Simulation summary

With MACE-MPA-0 (machine-learned potential), we obtain for Co$_{3}$Ge$_{2}$Te$_{2}$ in R-3m, No. 166 (remark: doubtful: it relaxed to a cell whose proportions differ from the given one's by over 8%) a bulk modulus of 71 GPa.

With WC, we obtain for YAgCuPb in F-43m, No. 216 a density of states within about 0.2 eV of the Fermi level of 0.335 states/eV per atom and a mean Fermi velocity of 8.499 10⁵ m/s.

Calculations on TaPd$_{2}$Au in I4/mmm, No. 139 (lattice parameters set to TaPd$_{2}$Cu values) with SCAN+rVV10 yield a computed band gap of 0.00 eV.

With rVV10, we obtain for C10H6Se2 in P-1 a mean electron mass of 1.33 electron masses.

Calculations on Cs2RbTaS2Se2 in Cmm2 with r²SCAN yield a mean electron mass of 1.03 electron masses.

Calculations on an ultrathin sheet of Sb$_{2}$S$_{3}$ (uniaxial strain of +1.6% parallel to the shortest primitive vector) with GGA-PBEsol yield an energy relative to the unstrained cell of 1.400 meV/atom and a uniaxial stress, positive in tension of 0.676 N/m.

Calculations on Sn$_{3}$MoSe$_{2}$Te$_{6}$ in P3m1, No. 156 with revTPSS yield a computed band gap of 0.00 eV.

Calculations on CdZnSSe in P6$_{3}$mc, No. 186 (under biaxial strain of -2% in the (10-10) plane) with GGA-PBEsol yield a volume of 23.0 Å³ per atom.

With GGA-PBEsol, we obtain for Si$_{4}$CSn$_{3}$ in R3m, No. 160 a density of states within about 0.2 eV of the Fermi level of 0.214 states/eV per atom.

With r²SCAN, we obtain for ordered Ta$_{0.25}$Nb$_{0.75}$P$_{2}$ in P1, No. 1 (under biaxial strain of +2.4% in the (001) plane) a volume of 16.5 Å³ per atom.

Calculations on La$_{2}$SnBr$_{2}$ in R-3m, No. 166 (under biaxial strain of -2% in the (0001) plane) with mBEEF yield a computed band gap of 0.29 eV.

With GGA-PBEsol, we obtain for ZrAlFe$_{3}$Co in R3m, No. 160 (remark: not the ground state) a net moment of 0.00 μB per atom.

With rVV10, we obtain for V$_{2}$Sn$_{3}$Se$_{10}$ in P-3m1, No. 164 (at a pressure of 2 GPa) a volume of 23.5 Å³ per atom.

With PET-OMat-S (machine-learned potential), we obtain for RuCo$_{2}$CuRh$_{2}$Al$_{6}$ in Pmm2, No. 25 an energy of formation of -0.72 eV per atom.

Calculations on Cr2NiPt5 in I4/mmm with PBEsol+DMFT yield a computed band gap of 0.00 eV.

Calculations on RbICl$_{2}$ in P6$_{3}$/mmc, No. 194 with HSE06 yield a volume of 47.8 Å³ per atom.

With LDA (VWN), we obtain for YUBi$_{2}$ in P4/mmm, No. 123 a net moment of 0.67 μB per atom.

Calculations on YCo$_{3}$B$_{2}$ in P6/mmm, No. 191 with PBEsol+DMFT yield a largest lasting moment of a d shell in the paramagnet of 0.133 μB, a largest instantaneous moment of a d shell of 1.419 μB and a mass enhancement of the quasiparticles of 1.326.

Calculations on V4CoSe8 in C2/m with HSE06 yield a net moment of 0.54 μB per atom.

With r²SCAN+D3(BJ), we obtain for TiHfSn$_{2}$S$_{8}$ in P2/m, No. 10 a density of 4.525 g/cm³, a mean distance to the nearest neighbour of 2.491 Å, a lattice constant a of 5.866 Å, a lattice constant b of 7.163 Å, a lattice constant c of 6.292 Å and a β of the conventional cell of 91.29 °.

With GFN1-xTB (tight binding), we obtain for TiWS$_{2}$Se$_{2}$ in P-3m1, No. 164 (under biaxial strain of +0.5% in the (0001) plane) (remark: doubtful: it relaxed to a cell whose proportions differ from the given one's by over 8%) a volume of 17.7 Å³ per atom.

With LDA, we obtain for In3Se in Imm2 (on the lattice of In3Te) a computed band gap of 0.00 eV.

With optB86b-vdW, we obtain for V$_{3}$Ru$_{4}$Zn in R-3m, No. 166 (remark: doubtful: it includes the strain energy of another functional's geometry) an energy of formation of -0.29 eV per atom.

Calculations on CuInS$_{2}$ in P1, No. 1 with GGA-PBEsol (remark: doubtful: it relaxed to a cell whose proportions differ from the given one's by over 8%) yield an energy of formation of -0.48 eV per atom. In the lab, CuInS2 (I-42d) shows a formation enthalpy of -222 kJ/mol, or -0.574 eV per atom (give or take 0.034, from 902 to 1,110 K, by Knudsen-cell mass spectrometry).

With r²SCAN+rVV10, we obtain for C$_{4}$H$_{6}$ in C2/m, No. 12 a mean electron mass of 0.66 electron masses.

Calculations on LaTiPt$_{2}$Ge$_{2}$ in P-3m1, No. 164 with r²SCAN yield an energy of formation of -1.05 eV per atom.

Calculations on CdZn$_{4}$Se$_{4}$Te in R3m, No. 160 (under biaxial strain of +2% in the (0001) plane) with PET-OMat-S (machine-learned potential) yield a volume of 26.6 Å³ per atom.

Calculations on YPd$_{2}$Al in P6$_{3}$/mmc, No. 194 (under biaxial strain of +2% in the (0001) plane) with r²SCAN yield a volume of 19.1 Å³ per atom.

Calculations on Cd$_{3}$ZnSeTe$_{3}$ in P3m1, No. 156 with HSE06 yield an onset of strong absorption (10 per μm) of 2.878 eV, a reflectance at 589 nm of 23.31 %, a refractive index at 589 nm of 2.856, an extinction coefficient at 589 nm of 0.167, a refractive index at 193 nm of 1.868 and an extinction coefficient at 193 nm of 2.360.

With GGA-PBEsol, we obtain for KHgSe in C2/m (on the lattice of KHgS) a mean distance to the nearest neighbour of 2.852 Å and a mean distance from the Se site to its 7 nearest neighbours of 3.000 Å.

With r²SCAN, we obtain for Ti$_{2}$PdNiGa$_{4}$ in Amm2, No. 38 a density of states within about 0.2 eV of the Fermi level of 0.610 states/eV per atom.

With GGA-PBEsol, we obtain for LuAgO2 in P63/mmc (+2.25% shear strain between [0001] and [1-100]) a computed smallest direct gap of 2.356 eV.